With PET-OMat-S (machine-learned potential), we obtain for ScAlN2 (P4/mmm) an elastic constant C44 of 186.2 GPa.
Calculations on wurtzite InSb (P6_3mc) with SevenNet-l3i5 (machine-learned potential) yield an elastic constant C44 of 9.96 GPa, a Poisson's ratio (Hill average) of 0.360, a Vickers hardness (empirical estimate) of 1.706 GPa, a longitudinal speed of sound in a polycrystal of 3.099 km/s, a transverse speed of sound in a polycrystal of 1.450 km/s and an elastic Debye temperature of 146.4 K. Experiment gives InSb (F-43m) a longitudinal speed of sound of 3.8 km/s and a transverse speed of sound of 1.91 km/s (293 K). Experiment gives InSb (sphalerite, F-43m) a Poisson's ratio of 0.27 and a Vickers hardness of 2.2 GPa (50 g load). Experiment gives InSb (zincblende, F-43m) a Debye temperature of 200 K (from elastic constants).
With PBE+D3(BJ), we obtain for Pb2In (I4/mmm) an elastic constant C44 of 9.53 GPa.
Calculations on CdBe5Se6 (P3m1) with PET-OMAD-S (machine-learned potential) yield an elastic constant C44 of 32.27 GPa, a Poisson's ratio (Hill average) of 0.263, a longitudinal speed of sound in a polycrystal of 5.055 km/s, a transverse speed of sound in a polycrystal of 2.866 km/s and an elastic Debye temperature of 358.5 K.
With MACE-MPA-0 (machine-learned potential), we obtain for Li16Ta2P8O (R-3) an elastic constant C44 of 30.70 GPa, a Poisson's ratio (Hill average) of 0.237, a longitudinal speed of sound in a polycrystal of 5.573 km/s, a transverse speed of sound in a polycrystal of 3.274 km/s and an elastic Debye temperature of 429.7 K.
Calculations on CaAgAs (P6_3/mmc) with PBE+D3(BJ) yield an elastic constant C44 of 29.77 GPa, a Poisson's ratio (Hill average) of 0.267, a longitudinal speed of sound in a polycrystal of 4.295 km/s, a transverse speed of sound in a polycrystal of 2.422 km/s and an elastic Debye temperature of 287.5 K. Experimentally, CaAgAs (P-62m) has a Debye temperature of 278 K (single crystal, calorimetric, low-temperature Cp/T fit with T^3 and T^5 terms).
Calculations on Y2Sc2InN5 (R3m) with PET-OMat-S+D3(BJ) (machine-learned potential) yield an elastic constant C44 of 104.8 GPa, a Poisson's ratio (Hill average) of 0.236, a longitudinal speed of sound in a polycrystal of 7.511 km/s, a transverse speed of sound in a polycrystal of 4.417 km/s and an elastic Debye temperature of 623.8 K.
Calculations on Pb2SeTe (P4/mmm) (at 1.5 GPa) with DFT (LDA) yield an elastic constant C44 of 17.41 GPa, a Poisson's ratio (Hill average) of 0.263, a longitudinal speed of sound in a polycrystal of 3.415 km/s, a transverse speed of sound in a polycrystal of 1.937 km/s and an elastic Debye temperature of 208.9 K.
Calculations on Ga2Al4NAs5 (P3m1) with GFN1-xTB (tight binding) yield an elastic constant C44 of 20.44 GPa.
With PET-OMAD-S (machine-learned potential), we obtain for VMoN2 (R-3m) an elastic constant C44 of 129.0 GPa, a Poisson's ratio (Hill average) of 0.382, a longitudinal speed of sound in a polycrystal of 7.366 km/s, a transverse speed of sound in a polycrystal of 3.224 km/s and an elastic Debye temperature of 518.0 K.
Calculations on LaSc2RuO6 (R3) with DFT-PBEsol yield an elastic constant C44 of 43.74 GPa and a largest spin moment on one atom of 0.592 μB.
Calculations on BaSrF4 (P4/mmm) with PET-MAD-S 1.6 (machine-learned potential) yield an elastic constant C44 of 32.22 GPa, a Poisson's ratio (Hill average) of 0.289, a longitudinal speed of sound in a polycrystal of 4.843 km/s, a transverse speed of sound in a polycrystal of 2.638 km/s and an elastic Debye temperature of 334.6 K.
With MACE-MPA-0 (machine-learned potential), we obtain for RuNbN2 (R-3m) an elastic constant C44 of 76.94 GPa, a Poisson's ratio (Hill average) of 0.432, a longitudinal speed of sound in a polycrystal of 6.070 km/s, a transverse speed of sound in a polycrystal of 2.102 km/s and an elastic Debye temperature of 325.7 K.
Calculations on Pt (Fm-3m) with DFT-PBE yield an elastic constant C44 of 63.70 GPa, a Poisson's ratio (Hill average) of 0.398, a longitudinal speed of sound in a polycrystal of 3.950 km/s, a transverse speed of sound in a polycrystal of 1.627 km/s and an elastic Debye temperature of 219.3 K. Experimentally, it has a C44 of 76 GPa (fcc), a Poisson's ratio of 0.38 (fcc), a longitudinal speed of sound of 4.08 km/s (ultrasonic), a transverse speed of sound of 1730 m/s (293 K) and a Debye temperature of 235 K (from the heat capacity).
Calculations on TaNbC2 (P-6) with PET-OMat-S (machine-learned potential) yield an elastic constant C44 of 116.8 GPa, a Poisson's ratio (Hill average) of 0.296, a longitudinal speed of sound in a polycrystal of 6.340 km/s, a transverse speed of sound in a polycrystal of 3.415 km/s and an elastic Debye temperature of 490.8 K.
Calculations on InGa2As3 (I-4m2) with GFN1-xTB (tight binding) yield an elastic constant C44 of 26.96 GPa, a Poisson's ratio (Hill average) of 0.332, a Vickers hardness (empirical estimate) of 3.475 GPa, a longitudinal speed of sound in a polycrystal of 4.112 km/s, a transverse speed of sound in a polycrystal of 2.064 km/s and an elastic Debye temperature of 237.1 K.
Calculations on PtAu (R-3m) with PET-MAD-S 1.6 (machine-learned potential) yield an elastic constant C44 of 19.78 GPa, a Poisson's ratio (Hill average) of 0.409, a longitudinal speed of sound in a polycrystal of 3.394 km/s, a transverse speed of sound in a polycrystal of 1.329 km/s and an elastic Debye temperature of 176.8 K.
Calculations on Sr2ScTaO6 (P4/mmm) with PET-OMAD-S (machine-learned potential) yield an elastic constant C44 of 62.01 GPa.
Calculations on Li2ZrWO6 (R3) with PET-OMat-S (machine-learned potential) yield an elastic constant C44 of 91.72 GPa, a Poisson's ratio (Hill average) of 0.229, a longitudinal speed of sound in a polycrystal of 6.341 km/s, a transverse speed of sound in a polycrystal of 3.759 km/s and an elastic Debye temperature of 555.4 K.
Calculations on purple plague (Al2Au) with DFT-PBEsol yield an elastic constant C44 of 53.16 GPa, a Poisson's ratio (Hill average) of 0.338, a longitudinal speed of sound in a polycrystal of 4.714 km/s, a transverse speed of sound in a polycrystal of 2.332 km/s and an elastic Debye temperature of 297.4 K. As measured, Al2Au (Fm-3m) has a Debye temperature of 297 K (CaF2 type, calorimetric, from 1.4-4.2 K heat capacity, low-temperature calorimetry).
Calculations on KLaNb2O6 (P4/mmm) with MACE-MPA-0 (machine-learned potential) yield an elastic constant C44 of 46.54 GPa, a Poisson's ratio (Hill average) of 0.335, a longitudinal speed of sound in a polycrystal of 6.818 km/s, a transverse speed of sound in a polycrystal of 3.397 km/s and an elastic Debye temperature of 476.7 K.
Calculations on Ge4SSe3 (P4/mmm) with DFT-PBE yield an elastic constant C44 of 29.72 GPa, a Poisson's ratio (Hill average) of 0.199, a longitudinal speed of sound in a polycrystal of 4.772 km/s, a transverse speed of sound in a polycrystal of 2.926 km/s and an elastic Debye temperature of 341.9 K.
Calculations on β-FeSe (P4/nmm) with r2SCAN+rVV10 (remark: doubtful: the cells may be in different spin or electronic states, so their differences needn't come from the stated change) yield an elastic constant C44 of 12.74 GPa.
Calculations on InAlBi2 (P3m1) with SevenNet-l3i5 (machine-learned potential) yield an elastic constant C44 of 8.29 GPa, a Poisson's ratio (Hill average) of 0.378, a longitudinal speed of sound in a polycrystal of 2.660 km/s, a transverse speed of sound in a polycrystal of 1.178 km/s and an elastic Debye temperature of 118.6 K.
Calculations on AlGaP2 (P4/mmm) with SevenNet-l3i5 (machine-learned potential) yield an elastic constant C44 of 31.91 GPa, a Poisson's ratio (Hill average) of 0.297, a longitudinal speed of sound in a polycrystal of 6.143 km/s, a transverse speed of sound in a polycrystal of 3.302 km/s and an elastic Debye temperature of 432.5 K.
Calculations on LaSc2N3 (P-3m1) with PET-OMAD-S (machine-learned potential) yield an elastic constant C44 of 97.07 GPa.
With PET-MAD-S 1.6 (machine-learned potential), we obtain for BeGeAs2 (R3m) an elastic constant C44 of 44.00 GPa.
Calculations on WS3 (P4/nmm) with PET-MAD-S 1.6 (machine-learned potential) yield an elastic constant C44 of 9.33 GPa.
Calculations on Ni6PSn2 (P-62m) with MACE-MPA-0 (machine-learned potential) yield an elastic constant C44 of 34.35 GPa.
Calculations on ceria (CeO2) (Fm-3m) with DFT (LDA) yield an elastic constant C44 of 67.71 GPa, a Poisson's ratio (Hill average) of 0.314, a longitudinal speed of sound in a polycrystal of 6.600 km/s, a transverse speed of sound in a polycrystal of 3.434 km/s and an elastic Debye temperature of 488.2 K. In experiments on it, the C44 is 60 GPa (fluorite, single crystal, 298 K), the Poisson's ratio is 0.311 (cubic), the longitudinal speed of sound is 6.357 km/s (cubic fluorite, ceramic, ultrasonic time of flight in Paris-Edinburgh press), the transverse speed of sound is 3.39 km/s (cubic fluorite, ceramic, ultrasonic time of flight in Paris-Edinburgh press) and the Debye temperature is 455 K (polycrystal, calorimetric, T^3 term of the heat capacity below 10 K).
Calculations on LaEuO3 (P3m1) with MACE-MPA-0 (machine-learned potential) yield an elastic constant C44 of 50.58 GPa, a Poisson's ratio (Hill average) of 0.342, a longitudinal speed of sound in a polycrystal of 4.601 km/s, a transverse speed of sound in a polycrystal of 2.257 km/s and an elastic Debye temperature of 300.0 K.
Calculations on ZnLa2O4 (I4/mmm) with MACE-MPA-0+D3(BJ) (machine-learned potential) yield an elastic constant C44 of 47.65 GPa, a Poisson's ratio (Hill average) of 0.318, a longitudinal speed of sound in a polycrystal of 5.659 km/s, a transverse speed of sound in a polycrystal of 2.924 km/s and an elastic Debye temperature of 407.1 K.